Computed values

compound  symmetry  case  method  remark  result  measured
wurtzite AlN  P63mc  -3% uniaxial strain along [1-100]  PET-MAD-S 1.6 (machine-learned potential)  -  volume 10.2 Å³/atom  unstrained AlN (P63mc): volume 10.43 Å³/atom (diffraction)
AlBP2  P-4m2  -  LDA  -  volume 15.4 Å³/atom  -
AlB2-type tantalum diboride  P6/mmm, No. 191  -  PET-OMAD-S (machine-learned potential)  -  shear modulus (Hill average) 181.9 GPa; Young's modulus (Hill average) 445.0 GPa; elastic constant C11 521.3 GPa; elastic constant C12 123.1 GPa; elastic constant C13 190.3 GPa; elastic constant C33 372.8 GPa  shear modulus 228 GPa (powder), Young's modulus 550 GPa
L21 TiNi$_2$Sn  -  -  r²SCAN  -  volume 14.0 Å³/atom  volume 14.11 Å³/atom (diffraction)
cubic ZrPdSi  F$\bar{4}$3m, No. 216  -  GGA-PBEsol  without LO-TO splitting  top optical phonon 268 cm-1  -
cubic copper  Fm$\bar{3}$m, No. 225  +2% uniaxial strain along [111]  GGA-PBEsol  -  phonon-limited resistivity at 300 K 1.7 μΩ cm  unstrained Cu (Fm-3m): resistivity 1.72 μΩ cm (bulk)
hexagonal potassium peroxide  P6$_3$/mmc, No. 194  -  GLLB-SC  -  calculated band gap 5.28 eV  -
bcc tantalum  -  -  r²SCAN  -  volume 18.0 Å³/atom  volume 18.01 Å³/atom (diffraction)
LiTlGe  F-43m  -  PET-OMAD-S (machine-learned potential)  -  bulk modulus 42 GPa  -
antifluorite sodium selenide  -  at 3 GPa  GW (G0W0 from PBEsol)  -  calculated band gap 4.00 eV  -
TaNbN2  P-6m2  1 + 1 superlattice  PET-OMat-S (machine-learned potential)  -  energy of formation -1.17 eV/atom  -
Ti3NbN4  Pm-3m  -  GFN1-xTB (tight binding)  -  longitudinal speed of sound in a polycrystal 7.561 km/s; transverse speed of sound in a polycrystal 4.035 km/s; elastic Debye temperature 657.4 K  -